CuGa2Te4 (P-42m) was studied in DFT-LDA, where its volume per atom equals 27.3 Å^3/atom.
Within PET-OMat-S (machine-learned potential), MnFe$_3$Co$_3$Pt (P4mm) (-2% biaxial strain parallel to (001)) (remark: not the ground state) is found to have a volume per atom of 12.0 Å^3/atom.
Nb$_9$Cu (Cmmm) was studied in PET-OMat-S (machine-learned potential), where its volume per atom equals 17.7 Å^3/atom.
Within SevenNet-l3i5+D3(BJ) (machine-learned potential), Ga$_4$Te$_2$SeS (Pm) is found to have a volume per atom of 27.1 Å^3/atom.
C$_7$H$_3$IN$_4$ (P2$_1$) (pressurized to 3 GPa) was studied in rVV10, where its volume per atom equals 11.4 Å^3/atom. As measured, C7H3IN4 (P21) at ambient pressure has a volume of 13.22 Å³/atom (100 K, diffraction).
Nb3W6Ta2Mo (Immm) (at 4.5 GPa) was studied in HISS, where its volume per atom equals 16.1 Å^3/atom.
Within SevenNet-l3i5 (machine-learned potential), cesium indium iodide (CsInI₃) (R3̄) is found to have a volume per atom of 49.2 Å^3/atom.
Ba$_2$PbS$_3$ (P$\bar{3}$m1) was studied in SevenNet-0 (machine-learned potential), where its volume per atom equals 31.3 Å^3/atom.
Within vdW-DF, HfNb$_2$WC$_3$ (R3m) (pressurized to 3 GPa) is found to have a volume per atom of 12.8 Å^3/atom.
potassium hexafluoroantimonate (Fm$\bar{3}$m) was studied in DFT-LDA, where its volume per atom equals 21.1 Å^3/atom.
Within r2SCAN meta-GGA, HfGaS2 (R-3m) is found to have a volume per atom of 23.4 Å^3/atom.
Within r2SCAN meta-GGA, Au$_2$AgSn$_4$ (R$\bar{3}$m) (pressurized to 3 GPa) is found to have a volume per atom of 23.2 Å^3/atom.
WMnFeAl (F-43m) was studied in AM05, where its volume per atom equals 12.2 Å^3/atom.
Within r²SCAN+D3(BJ), alpha-nitrogen (Pa$\bar{3}$) (initial space group Pa-3) (remark: doubtful: two programs disagree under rev-vdW-DF2) is found to have a volume per atom of 19.7 Å^3/atom.
TaAu$_3$ (I4/mmm) was studied in PET-OMAD-S (machine-learned potential), where its volume per atom equals 16.8 Å^3/atom.
RbMnVF$_6$ (P312) was studied in MACE-MPA-0 (machine-learned potential), where its volume per atom equals 18.8 Å^3/atom.
Within HSE06 hybrid DFT, Cu2In2Te3S (C2) (+2.4% uniaxial strain along [001]) is found to have a volume per atom of 28.2 Å^3/atom.
InPtSi (Pnma) was studied in DFT (PBEsol), where its volume per atom equals 17.6 Å^3/atom.
tetragonal SrCuO$_2$ (-2.4% biaxial strain parallel to (100)) was studied in DFT (PBEsol), where its volume per atom equals 12.5 Å^3/atom.
Within PET-OMat-S (machine-learned potential), Ir$_3$Fe$_3$Cu$_2$ (Cmmm) (-1.2% biaxial strain parallel to (001)) is found to have a volume per atom of 12.8 Å^3/atom.
MnAlBSnO6 (R3) was studied in PET-OMat-S (machine-learned potential), where its volume per atom equals 10.7 Å^3/atom.
Within MACE-MPA-0 (machine-learned potential), MoWGe$_4$ (Cmmm) is found to have a volume per atom of 15.6 Å^3/atom.
MnFe$_{14}$Co (Cmmm) (under uniaxial strain of -0.5% in the [100] direction) was studied in MEAM (force field), where its volume per atom equals 11.7 Å^3/atom.
CaFeGe$_2$ (Cmcm) was studied in PET-OMat-S (machine-learned potential) (remark: doubtful: it relaxed to a cell whose proportions differ from the given one's by over 8%), where its volume per atom equals 19.3 Å^3/atom.
Within DFT (PBEsol), platinum manganese (Pmma) is found to have a volume per atom of 14.3 Å^3/atom. In experiments on MnPt (P4/mmm), the volume is 14.66 Å³/atom (diffraction).
Within rev-vdW-DF2, Hf$_3$PtS$_2$Se$_6$ (P2/m) (under uniaxial strain of +1% in the [010] direction) is found to have a volume per atom of 23.5 Å^3/atom.
Within r2SCAN meta-GGA, La$_6$TiNbBi$_{10}$ (P$\bar{3}$1m) (-1% biaxial strain parallel to (0001)) is found to have a volume per atom of 29.8 Å^3/atom.
MnFe$_2$Al$_3$ (Cmmm) was studied in DFT (PBEsol), where its volume per atom equals 11.9 Å^3/atom.
Within r2SCAN meta-GGA, NiRhF$_6$ (P$\bar{3}$) is found to have a volume per atom of 11.3 Å^3/atom.
Hf$_4$Ru$_3$Zn (P4/mmm) was studied in vdW-DF-cx, where its volume per atom equals 16.8 Å^3/atom.
Within r2SCAN meta-GGA, In$_5$GaAs$_4$Sb$_2$ (Pmm2) is found to have a volume per atom of 29.6 Å^3/atom.
Within N12, Cd$_2$HfTiO$_6$ (R3) is found to have a volume per atom of 12.3 Å^3/atom.